Computed values

Crystal, Space group, System, Method, Remark, Result, measured
CdInGaSnAs₄, I-4, -, DFT (PBEsol), -, V/N 26.6 Å³/atom, -
Hf₂TiS₅Se, Cm, -, r²SCAN+D3(BJ), doubtful, effective mass of electrons 0.68 m_0, -
Au, Fm-3m, -, hybrid DFT (HSE06), -, computed energy band gap 0.00 eV, "band gap = 0 eV (a metal, no gap)"
SrCuRuGe₂, I-4m2, -, hybrid DFT (HSE06), -, formation energy per atom -0.38 eV per atom, -
Sr₂STe, P4/mmm, lattice fixed to that of Ba₂STe, DD-PBE0, -, computed minimum direct band gap 3.399 eV, -
Cs2KRbAgAuP2, P1, -, GW (G₀W₀@HSE06), -, computed energy band gap 1.98 eV, -
Zn₂Sn₂S₃Se, Cm, -, DFT (r2SCAN), without LO-TO splitting, highest Γ-point phonon frequency 339 cm⁻¹, -
MgZnSSe, P-4m2, "+3% biaxial strain in the (001) plane, other dimensions held", DFT (r2SCAN), -, static dielectric constant ε0 8.6, -
Rb2K2Ag2AsP, Pm, -, hybrid DFT (HSE06), -, highest Γ-point phonon frequency of the simulation cell 284.0 cm⁻¹; ΔH_mix relative to RbKAgP (P21/m) and RbKAgAs (P21/m) 0.730 meV/atom, -
WMoRhCu, Pmmm, -, hybrid DFT (HSE06), without LO-TO splitting, highest Γ-point phonon frequency 238 cm⁻¹, -
MgZnSe2, R3m, -, optPBE-vdW, -, directionally averaged hole effective mass (harmonic mean) 0.321 m_0; Hill-averaged shear modulus GH 20.10 GPa; VRH-averaged elastic modulus E 53.13 GPa; second-order elastic constant C11 81.76 GPa; second-order elastic constant C12 35.62 GPa, -
Ag2Br3Cl, Pm, -, rVV10, without LO-TO splitting, highest Γ-point phonon frequency 212 cm⁻¹, -
CaRu₂As₂, I4/mmm, -, MS-B86bl, doubtful: it includes the strain energy of another functional's geometry, formation energy per atom -0.67 eV per atom, -
CoPtSe4, P2/m, +3% uniaxial strain along [010], hybrid DFT (HSE06), -, computed energy band gap 0.00 eV, -
TlVF6, R-3m, -, PET-MAD-S 1.6 (machine-learned potential), -, formation energy per atom -2.81 eV per atom, -
CsNaCdSe₂, I-4m2, -, hybrid DFT (HSE06), -, computed energy band gap 2.24 eV, -